First-principles data

## Mg3Y3Pd2Au (P-62m), (10-10) facet, t_film = 12.9 Å
DFT-PBEsol results
E_surf: 1.3 J/m^2

## PtAu8Ag6 (R-3)
DFT-r2SCAN results
density of electronic states g(E) within roughly 0.4 eV on either side of the Fermi level: 0.255 states/eV per atom

## Cu6Hf2ZrAs6 (P-31m)
DFT-HSE06 results
remark: doubtful: it includes the strain energy of another functional's geometry
heat of formation: -0.6 eV per atom

## Ti3MoCo2 (P4/mmm)
MACE-MPA-0 (machine-learned potential) results
remark: without LO-TO splitting
maximum zone-center phonon frequency (no LO-TO splitting): 297 1/cm

## Ba2CuAgAs2 (Amm2)
PET-MAD-S 1.6 (machine-learned potential) results
mean atomic volume: 31 Å^3/atom

## Pd2Al (Pnma), Au_{Pd} defect (site 2 of 2), 1 out of 16
DFT-r2SCAN results
length of lattice vector a: 5.442 Å
unit cell dimension b: 4.079 Å
c lattice constant: 7.829 Å
average distance from the dopant site to its 13 nearest neighbors: 2.817 Å
atomic volume change ΔΩ/Ω0: 0.827 %

## Y3PtAl3Si2 (P-62m), (10-10) surface, 11.8 Å film
DFT (LDA) results
remark: doubtful: it includes the strain energy of another functional's geometry
E_surf: 1.4 J/m^2

## Zr3GeO8 (I-42m), Cd_{Ge} defect, 1 out of 4
DD-r2SCANH results
calculated largest energy gap near the Fermi level: 4.594 eV
calculated gap between the highest occupied and lowest unoccupied levels: 0.000 eV
net spin magnetic moment per cell: 2 μ_B
highest spin moment of any atom: 0.332 μ_B

## Ca2MgO3 (Immm), (001) facet, t_film = 19.5 Å
rMS-RPBEl results
conduction band minimum below the vacuum level: 0.9 eV

## BaZnOS (Cmc2_1)
BLYP results
calculated VBM–CBM gap: 2.5 eV
lab value: BaZnOS (Cmcm): band gap 3.9 eV (powder, diffuse reflectance)

## HgZn2S2Se (R3m), (11-20) surface, 5.9 Å film
DFT-HSE06 results
ionization energy: 6.4 eV

## SrInBF6 (P1), sheet, 2 layers
DFT (LDA) results
calculated direct band gap: 1.942 eV

## cubic CdSe (F-43m), Ti_{Cd} defect, 1 out of 16
DFT-r2SCAN results
substitution energy E_sub: -0.2 eV

## Sr2Bi2O5 (P21/c), Sb substituting for Bi, 1 in 8
DFT-HSE06 results
substitution energy E_sub: -0.7 eV

## InSiTe3, 2D sheet
PBEsol+D3(BJ) results
ionization energy: 5.3 eV

## YPd2Si2, (100) film, about 8 Å thick, with Au for the outermost Pd
DFT-PBEsol results
remark: doubtful
density of electronic states g(E) within roughly 0.2 eV on either side of the Fermi level: 0.500 states/eV per atom

## MoSeTe (Pnnm), 2D sheet, thickness of 3 layers
DFT-r2SCAN results
ionization energy: 5.1 eV

## IrPt3 (Pm-3m), (111) surface, 13.5 Å film
DFT-HSE06 results
WF: 5.7 eV

## TaNbMoP3 (Amm2), (010) facet, t_film = 9.8 Å
r2SCAN+SOC results
remark: doubtful: it includes the strain energy of another functional's geometry
E_surf: 2.5 J/m^2

## Hf3Si2 (P4/mbm), Co_{Si} defect, 1 out of 12
r2SCAN+rVV10 results
substitution energy E_sub: 2.2 eV

## Ti2Ge (P-62m), (10-10) facet, t_film = 11.9 Å
DFT-PBEsol results
density of electronic states g(E) within roughly 0.2 eV on either side of the Fermi level: 1.014 states/eV per atom

## BaV2F12 (P1)
SG4 results
calculated VBM–CBM gap: 3.1 eV

## Ti3In (Pm-3m), (111) facet, t_film = 11.9 Å
HSE03 results
density of electronic states g(E) within roughly 0.2 eV on either side of the Fermi level: 1.101 states/eV per atom

## Ca3Mg2In2 (Immm), (001) facet, t_film = 10.5 Å
DFT-HSE06 results
WF: 2.5 eV

## Pt4NiAl2Co3 (Amm2)
r2SCAN+rVV10 results
density of electronic states g(E) within roughly 0.4 eV on either side of the Fermi level: 0.469 states/eV per atom
spin polarization ratio near the Fermi energy: -45.53 %
highest spin moment of any atom: 2.077 μ_B

## CaTi2Ir3 (P4/mmm)
DFT-r2SCAN results
heat of formation: -0.8 eV per atom

## beta-Ta2N, Br_{N} defect (site 1 of 2), 1 out of 9
DFT-r2SCAN results
length of lattice vector a: 5.398 Å
c lattice constant: 4.987 Å
average distance from the dopant site to its 6 nearest neighbors: 2.409 Å
atomic volume change ΔΩ/Ω0: 5.263 %

## Mo7Ag (P4/mmm), Vac_{Ag}⁰ defect, 32-atom host supercell
DFT-PBEsol results
density of electronic states g(E) within roughly 0.4 eV on either side of the Fermi level: 0.864 states/eV per atom

## La2Fe2CoPtB4 (C222)
DFT-PBEsol results
remark: doubtful: it relaxed to a cell whose proportions differ from the given one's by over 8%
density of electronic states g(E) within roughly 0.4 eV on either side of the Fermi level: 0.487 states/eV per atom
modulus of rigidity (Hill average): 83.01 GPa
polycrystalline Young's modulus (Hill): 208.3 GPa
max. Γ phonon freq. (computed cell): 694.0 1/cm
energy of mixing ΔE_mix (reference states: LaFeCoB2 and LaFePtB2, both in space group I-4m2): -6.330 meV/atom
polycrystalline Poisson's ratio ν (Hill average): 0.255

## YScIrZn, (110) surface slab, ca. 10 Å thick, outermost scandium exchanged for zirconium
DFT-r2SCAN results
calculated VBM–CBM gap: 0.0 eV

## SnI2 (C2/m), sheet, 1 layer
optB88-vdW results
conduction band minimum below the vacuum level: 4.0 eV

## TiSiC2 (Pmc2_1), (110) facet, t_film = 11.4 Å
DFT-HSE06 results
ionization energy: 4.7 eV